Simulation summary

[DFT (PBEsol)] Nb2RuPt3 (space group R-3m): V/N = 16.0 A^3/atom
[r2SCAN meta-GGA] HfCoNiSi3 (space group R3m): V/N = 14.4 A^3/atom
[r2SCAN meta-GGA] 2H-ZnS: V/N = 19.6 A^3/atom; vs lab value: volume 19.81 Å³/atom (diffraction)
[PET-OMat-S (machine-learned potential)] TaCo4Cu (space group F-43m): V/N = 12.0 A^3/atom
[HSE06 hybrid DFT] Ba3STe2 (space group P-3m1): V/N = 39.7 A^3/atom
[DFT (PBEsol)] Mg4NiPdAl2 (space group P-6m2), superlattice with a 3 + 3 repeat: V/N = 17.2 A^3/atom
[HSE06 hybrid DFT] InSnCu2 (space group P-3m1), 2 + 2 superlattice: V/N = 18.9 A^3/atom
[DFT (PBEsol)] Cd2SeS (space group P3m1), superlattice with a 2 + 2 repeat: V/N = 26.5 A^3/atom
[HSE06 hybrid DFT] AlS (space group I4/mmm): V/N = 17.2 A^3/atom
[PET-OMat-S (machine-learned potential)] Hf2TaNbMn4 (space group P4/mmm), superlattice with a 1 + 1 repeat: V/N = 15.0 A^3/atom
[DFT (PBEsol)] TaNbMo8 (space group P4/n), superlattice with a 2 + 2 repeat: V/N = 15.7 A^3/atom
[DFT (PBEsol)] VWNi8 (space group Pmmn), superlattice with a 2 + 2 repeat: V/N = 11.1 A^3/atom
[DFT (PBEsol)] MoCr5AlGa (space group Pmm2), superlattice with a 1 + 1 repeat: V/N = 12.3 A^3/atom
[DFT (PBEsol)] LuTi2Ir2 (space group I4/mmm): V/N = 18.5 A^3/atom
[r2SCAN meta-GGA] Ti2Zn3Rh3 (space group R-3m), superlattice with a 2 + 2 repeat: V/N = 14.3 A^3/atom
[DFT (PBEsol)] Ta5Nb5Mn2 (space group Pmma), superlattice with a 2 + 2 repeat: V/N = 16.4 A^3/atom